DFT results

| Crystal | Symmetry | System | Functional | Remark | Result | experimental value |
|---|---|---|---|---|---|---|
| LaO₈V₂Y | I4̄ | - | DFT-r2SCAN | - | a-axis length 5.115 Å; lattice constant c 11.58 Å; theoretical density 5.018 g cm⁻³; ⟨dNN⟩ 1.839 Å; minimum distance from O to its nearest neighbors 1.720 Å; longest O bond length in the first coordination shell 1.720 Å | - |
| As₃Ga₆P₂Sb | P4̄m2 | - | DFT-HSE06 | - | a-axis length 4.020 Å; lattice constant c 17.06 Å; theoretical density 4.979 g cm⁻³; ⟨dNN⟩ 2.443 Å; minimum distance from Sb to its nearest neighbors 2.588 Å; longest Sb bond length in the first coordination shell 2.588 Å | - |
| Br₆GeK₂Pb | R3 | - | DFT-HSE06 | - | a-axis length 7.845 Å; lattice constant c 21.15 Å; theoretical density 3.701 g cm⁻³; ⟨dNN⟩ 2.850 Å; minimum distance from Pb to its nearest neighbors 2.847 Å; longest Pb bond length in the first coordination shell 3.317 Å | - |
| ClFILa | R3m | - | HSE06+D3 | - | a-axis length 4.225 Å; lattice constant c 22.00 Å; theoretical density 4.691 g cm⁻³; ⟨dNN⟩ 2.793 Å; minimum distance from Cl to its nearest neighbors 2.969 Å; longest Cl bond length in the first coordination shell 2.975 Å | - |
| GaNbO4 | C2/m | +1.5% biaxial strain in the (010) plane | DFT-HSE06 | - | a-axis length 12.67 Å; lattice parameter b 3.738 Å; lattice constant c 6.704 Å; theoretical density 4.980 g cm⁻³; ⟨dNN⟩ 1.880 Å; minimum distance from Ga to its nearest neighbors 1.922 Å | GaNbO4 (C2/m): a = 12.66, b = 3.792, c = 6.615 Å (diffraction, on the paper's own axes) |
| MgZnO2 | R-3m | -0.8% uniaxial strain along [0001] | DFT-r2SCAN | - | a-axis length 3.002 Å; lattice constant c 29.12 Å; theoretical density 5.335 g cm⁻³; ⟨dNN⟩ 2.107 Å; minimum distance from Mg to its nearest neighbors 2.091 Å; longest Mg bond length in the first coordination shell 2.108 Å | - |
| C₂CaN₂Se₂ | C2/c | +3.6% uniaxial deformation along [010] | DFT-HSE06 | - | a-axis length 10.13 Å; lattice parameter b 6.781 Å; lattice constant c 7.929 Å; theoretical density 3.050 g cm⁻³; ⟨dNN⟩ 1.544 Å; minimum distance from N to its nearest neighbors 1.171 Å | - |
| Al₄Co₂Rh | R3̄m | - | DFT-r2SCAN | - | a-axis length 4.069 Å; lattice constant c 19.48 Å; theoretical density 5.864 g cm⁻³; ⟨dNN⟩ 2.427 Å | - |
| BiCdF₈Sb | Cm | - | r2SCAN+D3(BJ) | doubtful | a-axis length 10.13 Å; lattice constant c 4.822 Å | - |
| MgO₃Zn₂ | P3m1 | - | DFT-r2SCAN | - | a-axis length 3.227 Å; lattice constant c 7.875 Å; theoretical density 4.747 g cm⁻³; ⟨dNN⟩ 1.969 Å; minimum distance from Zn to its nearest neighbors 1.972 Å; longest Zn bond length in the first coordination shell 1.983 Å | - |
| At₄CdZn | P222₁ | - | DFT-r2SCAN | - | a-axis length 6.607 Å; lattice parameter b 12.26 Å; lattice constant c 6.566 Å; theoretical density 6.356 g cm⁻³; ⟨dNN⟩ 2.785 Å | - |
| Mn₅Si | Cmmm | - | DFT-PBEsol | - | a-axis length 3.868 Å; lattice parameter b 8.481 Å; lattice constant c 3.873 Å; theoretical density 7.914 g cm⁻³; ⟨dNN⟩ 2.388 Å; minimum distance from Mn to its nearest neighbors 2.379 Å | - |
| CsPS₃ | Immm | - | DFT-HSE06 | - | a-axis length 7.337 Å; lattice parameter b 9.367 Å; lattice constant c 9.683 Å; theoretical density 2.596 g cm⁻³; ⟨dNN⟩ 2.358 Å; mean nearest-neighbor distance dNN(S) 2.027 Å | - |
| CrB-type GeY | - | (001) plane strained biaxially by -1.6% | DFT-r2SCAN | - | a-axis length 4.212 Å; lattice parameter b 10.56 Å; lattice constant c 3.998 Å; theoretical density 6.032 g cm⁻³; ⟨dNN⟩ 2.805 Å; minimum distance from Ge to its nearest neighbors 2.688 Å | GeY (Cmcm): a = 4.262, b = 10.694, c = 3.941 Å (powder, diffraction, on the paper's own axes) |
| Au₂PdSn₄ | R3̄m | +1% uniaxial deformation along [0001] | DFT-r2SCAN | - | a-axis length 4.420 Å; lattice constant c 28.64 Å; theoretical density 10.03 g cm⁻³; ⟨dNN⟩ 2.771 Å; minimum distance from Pd to its nearest neighbors 2.775 Å; longest Pd bond length in the first coordination shell 2.807 Å | - |
| GeO₄Zr | Cmmm | - | DFT-r2SCAN | - | a-axis length 6.523 Å; lattice parameter b 6.678 Å; lattice constant c 3.062 Å; theoretical density 5.673 g cm⁻³; ⟨dNN⟩ 1.936 Å; minimum distance from Zr to its nearest neighbors 2.063 Å | - |
| Mg₅O₆Zn | P3̄m1 | - | DFT-r2SCAN | - | a-axis length 2.982 Å; lattice constant c 14.59 Å; theoretical density 4.180 g cm⁻³; ⟨dNN⟩ 2.103 Å | - |
| fergusonite YNbO4 | C2/c | - | DFT-HSE06 | - | a-axis length 7.040 Å; lattice parameter b 10.97 Å; lattice constant c 5.069 Å; theoretical density 5.565 g cm⁻³; ⟨dNN⟩ 1.943 Å; conventional unit-cell parameter β 131.5 degrees | a = 7.645, b = 10.999, c = 5.317 Å (structure refinement by Weitzel & Schröcke, on the paper's own axes), density = 5.57 g/cm³ (β-fergusonite, calculated from cell) |
| NiPdSn₄ | P4/mmm | - | DFT-r2SCAN | - | a-axis length 4.477 Å; lattice constant c 6.418 Å; theoretical density 8.262 g cm⁻³; ⟨dNN⟩ 2.732 Å; minimum distance from Ni to its nearest neighbors 2.721 Å; longest Ni bond length in the first coordination shell 2.721 Å | - |
| N₃WY | R3c | at p = 5 GPa | DFT-r2SCAN | - | a-axis length 5.515 Å; lattice constant c 13.55 Å; theoretical density 8.783 g cm⁻³; ⟨dNN⟩ 1.966 Å; minimum distance from N to its nearest neighbors 1.874 Å; longest N bond length in the first coordination shell 1.874 Å | - |
| S₅SeSn₂Zr | P3m1 | (0001) plane strained biaxially by -1.6% | r2SCAN+D3(BJ) | - | a-axis length 3.631 Å; lattice constant c 18.05 Å; theoretical density 4.574 g cm⁻³; ⟨dNN⟩ 2.570 Å; minimum distance from Se to its nearest neighbors 2.655 Å; longest Se bond length in the first coordination shell 2.655 Å | - |
| O₃PbSn | C2/m | - | r2SCAN+rVV10 | - | a-axis length 14.22 Å; lattice parameter b 3.241 Å; lattice constant c 7.559 Å; theoretical density 8.193 g cm⁻³; ⟨dNN⟩ 2.092 Å; conventional unit-cell parameter β 119.6 degrees | O3PbSn (phase not stated): density = 8.1 g/cm³ |
| CoGaMn | I4mm | - | DFT-PBEsol | - | a-axis length 2.971 Å; theoretical density 8.384 g cm⁻³; ⟨dNN⟩ 2.481 Å | - |
| LaPdPtY | Amm2 | - | DFT-r2SCAN | - | a-axis length 4.568 Å; lattice parameter b 3.843 Å; lattice constant c 10.83 Å; theoretical density 9.248 g cm⁻³; ⟨dNN⟩ 2.973 Å | - |